{"compound": "Zr₂Sr₂Se₃Te₃", "space_group": "Amm2, no. 38", "method": "DFT (PBEsol)", "energy of formation [eV per atom]": -1.3}
{"compound": "AgInO", "space_group": "P4/mmm, no. 123", "method": "RPBE", "energy of formation [eV per atom]": -0.2}
{"compound": "CuSbS₂", "space_group": "C2/m, no. 12", "method": "PET-MAD-S 1.6 (machine-learned potential)", "energy of formation [eV per atom]": -0.2, "measured": "CuSbS2 (Pnma): formation enthalpy -127 kJ/mol (at 298 K, by electromotive force measurements)"}
{"compound": "AlFe₂Mn", "space_group": "I4/mmm, no. 139", "method": "SevenNet-l3i5 (machine-learned potential)", "energy of formation [eV per atom]": -0.2}
{"compound": "CuPt-ordered Ga₂PAs", "method": "DFT (PBE)", "energy of formation [eV per atom]": -0.4}
{"compound": "MnVPb₃O₈", "space_group": "R3m, no. 160", "method": "DFT (PBEsol)", "energy of formation [eV per atom]": -1.7}
{"compound": "Ta₂SSe₃", "space_group": "R3m, no. 160", "method": "PET-OMAD-S (machine-learned potential)", "remark": "doubtful: it includes the strain energy of another functional's geometry", "energy of formation [eV per atom]": -0.9}
{"compound": "NbTa₄N₅", "space_group": "P-6m2, no. 187", "method": "DFT (PBEsol)", "energy of formation [eV per atom]": -1.3}
{"compound": "Fe2CoNi", "space_group": "P2/m", "method": "DFT (PBE)", "energy of formation [eV per atom]": 0.0}
{"compound": "ZnMg₄O₅", "space_group": "I4/m, no. 87", "method": "revPBE", "energy of formation [eV per atom]": -2.4}
{"compound": "TaVC₂", "space_group": "P-6, no. 174", "method": "PET-MAD-S 1.6 (machine-learned potential)", "energy of formation [eV per atom]": -0.2}
{"compound": "Pb₃Sn₂CGe₄", "space_group": "Imm2, no. 44", "method": "PET-OMAD-S (machine-learned potential)", "energy of formation [eV per atom]": 0.5}
{"compound": "NiCdAg₃Se₄", "space_group": "P-43m, no. 215", "method": "DFT (PBE)", "energy of formation [eV per atom]": -0.1}
{"compound": "MgMn4O8", "space_group": "R-3m", "method": "DFT (PBEsol)", "energy of formation [eV per atom]": -1.9}
{"compound": "ScSbO₄", "space_group": "P-4m2, no. 115", "method": "revTPSS", "remark": "doubtful: it includes the strain energy of another functional's geometry", "energy of formation [eV per atom]": -2.2}
{"compound": "Ga₃In₅Ir₄", "space_group": "P-43m, no. 215", "method": "DFT-LDA", "remark": "doubtful: it includes the strain energy of another functional's geometry", "energy of formation [eV per atom]": -0.1}
{"compound": "Ag₂GeTe₃", "space_group": "Cc, no. 9", "method": "MACE-MPA-0 (machine-learned potential)", "energy of formation [eV per atom]": -0.1}
{"compound": "Sc₄GeO₈", "space_group": "C2/m, no. 12", "method": "DFT (PBEsol)", "energy of formation [eV per atom]": -3.1}
{"compound": "SnGe₇", "space_group": "P3m1, no. 156", "method": "r2SCAN meta-GGA", "remark": "doubtful: it includes the strain energy of another functional's geometry", "energy of formation [eV per atom]": 0.1}
{"compound": "ZrTiO₄", "space_group": "Cmmm, no. 65", "method": "WC", "energy of formation [eV per atom]": -3.4, "measured": "ZrTiO4 (Pbcn): formation enthalpy -2024.1 kJ/mol, or -3.4964 eV/atom (298 K)"}
{"compound": "C15 LaMg₂", "method": "PET-MAD-S 1.6 (machine-learned potential)", "energy of formation [eV per atom]": -0.2}
{"compound": "MoGeHf", "space_group": "I4mm, no. 107", "method": "optB86b-vdW", "energy of formation [eV per atom]": -0.3}
{"compound": "W₃Na₂O₉", "space_group": "P-3m1, no. 164", "method": "DFT (PBEsol)", "energy of formation [eV per atom]": -2.2}
{"compound": "B₄N₃P", "space_group": "P3m1, no. 156", "method": "DFT (PBEsol)", "energy of formation [eV per atom]": -0.7}